DFT results

Task: estimate the DFT (PBEsol) result for PbHg5S4Se2 [P3m1].
Answer: volume per atom 28.0 Å³ per atom

Q: What does SevenNet-0+D3(BJ) (machine-learned potential) give for HfSnS₃Se [Pm, no. 6]?
A: The volume per atom is 22.4 Å³ per atom.

Task: estimate the PET-MAD-S 1.6 (machine-learned potential) result for ScAg2O4 [I41/a] (-0.75% uniaxial strain along [001]).
Answer: volume per atom 11.5 Å³ per atom

Q: What does r2SCAN meta-GGA give for Sr₇In₃O₂ [Cmmm, no. 65] (+2% [100] uniaxial strain)?
A: The volume per atom is 28.9 Å³ per atom.

Q: What does r2SCAN meta-GGA give for Zn₂Si₂PSb₂As [P1, no. 1] (ordered P1 structure with 50% unlike-atom pairs)?
A: The volume per atom is 23.6 Å³ per atom.

Task: estimate the MACE-MPA-0 (machine-learned potential) result for Zr3Ru2Cu [P4/mmm].
Answer: volume per atom 17.7 Å³ per atom

Q: What does r2SCAN meta-GGA give for SrHfSb [I4/mmm, no. 139]?
A: The volume per atom is 29.3 Å³ per atom.

Task: estimate the DFT (PBEsol) result for Ga₄BPAs₄ [Imm2, no. 44].
Answer: volume per atom 20.2 Å³ per atom

Task: estimate the SevenNet-0 (machine-learned potential) result for CdCrSi₄O₁₀ [P4/ncc, no. 130].
Answer: volume per atom 13.3 Å³ per atom

Q: What does DFT-LDA give for GeIF₃ [Cmc2₁, no. 36] (under an applied pressure of 3 GPa)?
A: The volume per atom is 17.3 Å³ per atom.

Task: estimate the r2SCAN meta-GGA result for Ca₂Lu₂O₅ [P4/mmm, no. 123].
Answer: volume per atom 15.1 Å³ per atom

Task: estimate the HISS result for Pb₂Zn₅S₇ [R3m, no. 160].
Answer: volume per atom 22.9 Å³ per atom

Q: What does DFT (PBEsol) give for BaCaTa2O6 [P4/mmm]?
A: The volume per atom is 13.1 Å³ per atom.

Task: estimate the HSE06 hybrid DFT result for K₂AgCuTe₂ [P6̄m2, no. 187].
Answer: volume per atom 31.2 Å³ per atom

Task: estimate the DFT (PBEsol) result for Pd₃Ni₃GeSi₅ [P4mm, no. 99] (-2.4% [110] uniaxial strain).
Answer: volume per atom 12.8 Å³ per atom

Task: estimate the LAK result for Cu3Ga [Fm-3m].
Answer: volume per atom 12.8 Å³ per atom

Task: estimate the PET-OMat-S (machine-learned potential) result for LiO [Cmce, no. 64].
Answer: volume per atom 9.1 Å³ per atom
As measured, LiO (P63/mmc) has a volume of 8.47 Å³/atom (diffraction).

Task: estimate the TM result for TaPt₃ [Pm3̄m, no. 221].
Answer: volume per atom 15.5 Å³ per atom
Experiment gives TaPt3 (Pmmn) a volume of 15.39 Å³/atom (diffraction).

Q: What does DFT (PBEsol) give for TiMo₄Al [C2/m, no. 12] (+0.75% [001] uniaxial strain)?
A: The volume per atom is 15.3 Å³ per atom.

Q: What does MACE-MPA-0 (machine-learned potential) give for FeCo₂B [Pnma, no. 62]?
A: The volume per atom is 9.6 Å³ per atom.

Task: estimate the r2SCANh result for Ba2CdSeO6 [Fm-3m].
Answer: volume per atom 13.6 Å³ per atom

Q: What does r2SCAN+D3(BJ) give for CO₂-III (+0.75% (010) biaxial strain)?
A: The volume per atom is 14.1 Å³ per atom.
Measurements on unstrained CO2 (Pa-3) find a volume of 14.82 Å³/atom (150 K, diffraction).

Q: What does EAM (force field) give for Ag₂Al [Cmmm, no. 65] (-0.5% [010] uniaxial strain) (remark: doubtful: it relaxed to a cell whose proportions differ from the given one's by over 8%)?
A: The volume per atom is 16.8 Å³ per atom.

Task: estimate the Stillinger-Weber (force field) result for Zn2Hg3S2Te3 [Cm].
Answer: volume per atom 27.6 Å³ per atom

Task: estimate the DFT (PBEsol) result for RbCrTeO₆ [P312, no. 149] (under an applied pressure of 10 GPa).
Answer: volume per atom 13.1 Å³ per atom

Task: estimate the vdW-DF2 result for HgPb₃Se₂Te₂ [Cmmm, no. 65] (+2.4% (010) biaxial strain).
Answer: volume per atom 36.3 Å³ per atom

Q: What does BEEF-vdW give for Cs₂AlF₆ [P3̄m1, no. 164] (under an applied pressure of 15 GPa)?
A: The volume per atom is 14.0 Å³ per atom.

Q: What does DFT (PBEsol) give for MoCl₃ [Pm3̄m, no. 221] (under an applied pressure of 1 GPa)?
A: The volume per atom is 25.9 Å³ per atom.
In the lab, MoCl3 (C2/c) at ambient pressure shows a volume of 22.32 Å³/atom (diffraction).

Task: estimate the DFT (PBEsol) result for HfFe₅B₂ [Immm, no. 71].
Answer: volume per atom 10.7 Å³ per atom

Q: What does r2SCAN+rVV10 give for LaScPtCoZn₄ [Amm2, no. 38]?
A: The volume per atom is 17.6 Å³ per atom.

Q: What does r2SCAN+D4 give for Be₂Zn₃Se₅ [R3m, no. 160]?
A: The volume per atom is 20.3 Å³ per atom.

Task: estimate the optB88-vdW result for TaSe₂ [Fmm2, no. 42] (-2% (010) biaxial strain).
Answer: volume per atom 22.4 Å³ per atom
In the lab, unstrained TaSe2 (P63/mmc) shows a volume of 21.67 Å³/atom (diffraction).